Calculated properties

Crystal, Symmetry, System, Functional, Remark, Conduction band minimum below the vacuum level [eV], experiment
(100)-oriented InAl2P3 surface, #44, 4.0 Å slab, DFT-r2SCAN, -, 3.58, -
ordered SnSe0.5S1.5, -, "neutral antisite tin on the selenium sublattice in a sheet, 36 atoms per supercell", DFT-PBE, doubtful, 5.00, -
(11-20)-oriented Pb3SSe2 surface, #164, 4.3 Å slab, DFT-PBEsol, -, 3.11, -
PbBi2Te4, -, sheet, DFT-PBE, -, 4.44, -
ferroelectric LiTaO3, R3c, "(11-20) surface, 10.3 Å film", DFT-PBE, -, 3.40, -
K2CdSiSe4, I-4, "(100) surface, 11.3 Å film", DFT (LDA), -, 3.79, -
(11-20)-oriented ordered Ga0.4Al0.6As surface, #8, 8.0 Å slab, DFT-r2SCAN, -, 4.06, -
SiO2 (silicon(IV) oxide), #82, "(110) surface plane, 12.5 Å slab", optB88-vdW, -, 4.46, SiO2 (phase not stated): electron affinity = 0.9 eV
alpha-Ga2O3, R-3c, "(0001) surface, 9.1 Å film", DFT (LDA), -, 4.64, Ga2O3 (C2/m): electron affinity = 4 eV (approximate)
(010)-oriented monoclinic zirconium(IV) oxide surface, -, 5.2 Å slab, DFT-PBE, -, 1.54, ZrO2 (phase not stated): electron affinity = 2.5 eV
InGaAlAs3, -, "(11-20) slab, ~8 Å thick, indexed on the ordered crystal's axes, outermost As replaced by N", HSE06@PBE, -, 3.90, -
(11-20)-oriented rhombohedral germanium(II) telluride surface, -, 10.5 Å slab, DFT-PBE, -, 4.20, "GeTe (R3m): electron affinity = 4.2 eV (2e+20 carriers per cm³, from Al-Al2O3-GeTe junction, tunnelling)"
(11-20)-oriented InGaNAs surface, #156, 7.4 Å slab, DFT-PBEsol, -, 4.35, -
GeBi2Te4, #166, "two-dimensional (2D) nanosheet, 1L", rVV10, -, 4.31, -
(100)-oriented ordered Sn0.25Si0.75 surface, #31, H-terminated 10.1 Å slab, HSE06@PBE, -, 3.36, -
(11-20)-oriented CdHgSSe surface, #160, 8.4 Å slab, DFT-HSE06, -, 4.19, -
2H-tungsten(IV) telluride, -, "two-dimensional (2D) nanosheet, 2L", rev-vdW-DF2, -, 3.85, -
NaAuO2 (sodium aurate), #12, "(100) surface plane, 6.0 Å slab", PBE+D4, -, 4.64, -
(100)-oriented ordered Ga0.6Al0.4Sb surface, #44, 8.7 Å slab, DFT-r2SCAN, -, 4.04, -
MoSTe, #164, "two-dimensional (2D) nanosheet, 5L", PBE+D3(BJ), doubtful, 3.57, -
(11-20)-oriented PbSnSSe surface, #156, 6.2 Å slab, DFT-r2SCAN, -, 4.03, -
(10-10)-oriented wurtzite aluminium nitride surface, #186, 13.5 Å slab, DFT (LDA), -, 3.08, "AlN (wurtzite, P63mc): electron affinity = 1.9 eV (298 K)"
Mg2Ge3O8, -, "(100) slab, approximately 10 Å thick, indexed in the unit cell of the ordered structure", DFT-PBEsol, -, 2.34, -
(110)-oriented cubic cadmium monosulfide surface, #216, 12.4 Å slab, DFT-HSE06, -, 4.05, CdS (P63mc): electron affinity = 4.5 eV
(10-10)-oriented cinnabar-type mercury(II) telluride surface, -, 9.6 Å slab, PBEsol+D3(BJ), -, 3.91, HgTe (F-43m): electron affinity = 5.5 eV
(100)-oriented LiAg3Cl4 surface, #12, 6.4 Å slab, HSE06@PBE, -, 3.54, -
(100)-oriented BeZnSnGeP4 surface, #82, 13.5 Å slab, DFT-PBEsol, -, 4.85, -
(10-11)-oriented R8 elemental silicon surface, #148, H-terminated 5.8 Å slab, WC, -, 3.55, -
YBiSSe2, R3m, "sheet, 3 layers", optB86b-vdW, doubtful: the smearing may have much effect on the result, 4.35, -
RbF (rubidium fluoride), -, "(001) slab, approx. thickness 11 Å, Ag instead of the outermost Rb", PBE+D3, -, 4.54, -
BiPO4, Cmcm, "(001) surface, 14.4 Å film", DFT-PBEsol, -, 3.51, -
α-GeSe, Pnma, "sheet, 4 layers", DFT-r2SCAN, -, 3.68, GeSe (Pnma): electron affinity = 4.27 eV (ionisation energy less the band gap)